First-principles data

When Sr2U3S8 (C2/m) is calculated with r2SCAN+rVV10, the total magnetic moment per atom is 0.5 μ_B/atom. We ran r2SCAN on K3Ba2CeO6 (C2/m) and found that its total magnetic moment per atom is 0.1 μ_B/atom. We ran r2SCAN+rVV10 on SrLaBi (P4/nmm) and found that its total magnetic moment per atom is 0.0 μ_B/atom. We ran r2SCAN on Na3CePu2S6 (C2/m) and found that its total magnetic moment per atom is 0.9 μ_B/atom. We ran r2SCAN on LiMnS2 (Pnnm) and found that its total magnetic moment per atom is 0.0 μ_B/atom. When MnPd2Au5 (Pbam) is calculated with r2SCAN, the total magnetic moment per atom is 0.0 μ_B/atom. We ran r2SCAN+U on Mn2MoO6 (P4_2/mnm) and found that its total magnetic moment per atom is 0.9 μ_B/atom. We ran r2SCAN on Co2MnGe (P4/mmm) and found that its total magnetic moment per atom is 1.2 μ_B/atom. Experimentally, Co2MnGe (Fm-3m) has a saturation moment per atom of 1.278 μB (saturation magnetisation). When NpRu2RhB2 (Cmmm) is calculated with r2SCAN, the total magnetic moment per atom is 0.6 μ_B/atom. We ran r2SCAN on Mg4NiRh (P4/mmm) and found that its total magnetic moment per atom is 0.0 μ_B/atom. When Tl2Fe3S4 (Ibam) is calculated with r2SCAN, the total magnetic moment per atom is 0.0 μ_B/atom. When AgInBr5 (C2/c) is calculated with r2SCAN+rVV10, the total magnetic moment per atom is 0.0 μ_B/atom. We ran r2SCAN on V2CoPtH (P4/mmm) and found that its total magnetic moment per atom is 0.0 μ_B/atom. When ZnMnSnF6 (P-31c) is calculated with r2SCAN+U, the total magnetic moment per atom is 0.6 μ_B/atom. We ran r2SCAN+U+rVV10 on Rb2MnBr3Cl (Ama2) and found that its total magnetic moment per atom is 0.7 μ_B/atom. When V5Co (Cmmm) is calculated with r2SCAN, the total magnetic moment per atom is 0.0 μ_B/atom.